Computed values

Measurements on BaSi2 (P6/mmm) at ambient pressure find a volume of 26.87 Å³/atom (diffraction). RPBE gives BaSi2 [P6/mmm] (at 2 GPa) a volume of 25.3 Å³ per atom.
PBE+D3(BJ) gives ordered Hf0.2Ti0.8Se2 [P-3m1] a volume of 21.2 Å³ per atom.
r2SCAN gives Ti2SrBaO6 [Amm2] a volume of 12.5 Å³ per atom.
As measured, AgF (Fm-3m) has a volume of 14.89 Å³/atom (diffraction). PBE+D3 predicts that NaCl-type AgF has a volume of 15.7 Å³ per atom.
As measured, LiAsSe2 (Cc) has a volume of 21.74 Å³/atom (100 K, diffraction). PBE+D3 gives beta-LiAsSe2 a volume of 21.4 Å³ per atom.
As measured, unstrained Co (P63/mmc) has a volume of 11.07 Å³/atom (diffraction). MACE-MPA-0 (machine-learned potential) gives hcp Co (-1% biaxial strain in the (0001) plane) a volume of 10.7 Å³ per atom.
In experiments on PbFCl (P4/nmm) at ambient pressure, the volume is 20.40 Å³/atom (diffraction). r2SCAN gives matlockite (PbFCl) [P4/nmm] (at 1 GPa) a volume of 20.0 Å³ per atom.
rev-vdW-DF2 gives RuO4 [P-43n] (-2.4% biaxial strain in the (111) plane) a volume of 14.8 Å³ per atom.
In experiments on WO3 (P6/mmm), the volume is 14.99 Å³/atom (diffraction). r2SCAN gives hexagonal WO3 [P6/mmm] a volume of 15.1 Å³ per atom.
MACE-MPA-0 (machine-learned potential) predicts that ordered In0.5Al0.5N [P3m1] has a volume of 13.2 Å³ per atom.
r2SCAN gives Ni2HfSi2 [I4/mmm] (-1% biaxial strain in the (001) plane) a volume of 13.2 Å³ per atom.
Measurements on CdO (Fm-3m) find a volume of 12.94 Å³/atom (diffraction). PBE predicts that CdO [F-43m] has a volume of 16.8 Å³ per atom.